- monoclinic Zn₆S₅Se in No. 5, neutral missing S atom (site 2 of 3), 36-atom simulation cell: HSE06 theoretical widest band gap in the vicinity of the Fermi level 2.826 eV, theoretical HOMO-LUMO gap 2.826 eV
- CdZn5SeTe5 in P3m1, I substituting for Se, 1 in 4: r²SCAN50 (remark: doubtful) theoretical widest band gap in the vicinity of the Fermi level 1.789 eV, total magnetic moment per cell 1 μ_B
- phenacite-type trigermanium tetranitride, Ru incorporated on the Ge sublattice, 1 out of 12: PBEsol (remark: doubtful) theoretical widest band gap in the vicinity of the Fermi level 0.671 eV
- orthorhombic BaGa₂Se₄ in No. 66, S incorporated on the Se sublattice (site 1 of 2), 1 out of 16: HSE06 theoretical widest band gap in the vicinity of the Fermi level 2.904 eV, theoretical HOMO-LUMO gap 2.904 eV
- tetragonal LiAgCl₂ in No. 115: PBEsol theoretical widest band gap in the vicinity of the Fermi level 2.436 eV, theoretical HOMO-LUMO gap 2.436 eV
- orthorhombic BaCaSn₂O₆ in No. 31, N incorporated on the O sublattice (site 1 of 4), 1 out of 24: HSE06 (remark: doubtful) theoretical widest band gap in the vicinity of the Fermi level 2.529 eV
- tetragonal Ag₂TlAlS₄ in No. 82, In incorporated on the Al sublattice, 1 out of 4: HSE06 (remark: doubtful) theoretical widest band gap in the vicinity of the Fermi level 1.401 eV
- orthorhombic perovskite potassium trifluoromanganate in No. 62, Fe incorporated on the Mn sublattice, 1 out of 8: r2SCAN (remark: not the ground state) theoretical widest band gap in the vicinity of the Fermi level 1.312 eV, theoretical HOMO-LUMO gap 1.312 eV
- zinc-blende AlAs in F-43m, Pb substituting for Al, 1 in 27: DD-RSH-CAM (remark: doubtful: the k-mesh, or the interpolation on it, may be too coarse) theoretical widest band gap in the vicinity of the Fermi level 0.887 eV, total magnetic moment per cell 1 μ_B, maximum local spin moment 0.145 μ_B; vs experiment: undoped AlAs (F-43m): band gap = 2.16 eV (298 K)
- MgCdZnO3 in P-4m2, neutral Zn-on-Mg antisite, 48-atom cell: DD-PBE0 theoretical widest band gap in the vicinity of the Fermi level 2.800 eV, theoretical HOMO-LUMO gap 2.800 eV
- Mg2Mo3O8 in P63mc, Sr substituting for Mg (4-fold site), 1 in 4: HSE06 (remark: doubtful: this method may have relaxed the cell to another structure than the given one) theoretical widest band gap in the vicinity of the Fermi level 1.810 eV, theoretical HOMO-LUMO gap 1.810 eV
- MgBi2O6 in P42/mnm: HSE06 theoretical widest band gap in the vicinity of the Fermi level 1.028 eV, theoretical HOMO-LUMO gap 1.028 eV; vs experiment: optical gap = 1.8 eV (at an unstated temperature, on a degenerate n-type polycrystal)